When Ga2O3 (C2/m) is measured, the volume is 10.44 Å³/atom (273 K, diffraction). GGA-PBEsol gives β-gallium sesquioxide (C2/m) a V/N of 10.6 A^3/atom.

EAM (force field) gives TaW₂ (Fmmm) (-1% [100] uniaxial strain) a V/N of 16.4 A^3/atom.

GGA-PBE gives a sheet of Hf₂TiSe₃Te₃ (+1% equibiaxial in-plane strain) a density of states N(E) averaged over approximately EF ± 0.2 eV of 0.231 states/eV per atom, an energy relative to the unstrained structure of 1.399 meV atom⁻¹ and an average in-plane stress σ2D (+ tensile, − compressive) of 0.596 N/m.

Measurements on TiCo2Sn (Fm-3m) find a saturation moment per atom of 0.49 μB (full Heusler). GGA-PBEsol gives L21 TiCo₂Sn a magnetic moment of 0.50 μ_B/atom.

GGA-PBE predicts that B₂NAs (P4̄m2) (in the B₂NP lattice) has a lowest zone-center optical phonon frequency (negative if imaginary) of 296.2 1/cm.

r²SCAN gives Mg₃Zn₅Te₈ (Pm) a V/N of 30.4 A^3/atom.

LDA predicts that Mo2RhNiAl4 (R-3m) has a formation energy of -0.30 eV atom⁻¹.

Measurements on MgGeO3 (C2/c) find a volume of 10.88 Å³/atom (293 K, diffraction). rigid-ion Morse (force field) gives orthorhombic perovskite magnesium metagermanate a V/N of 9.4 A^3/atom.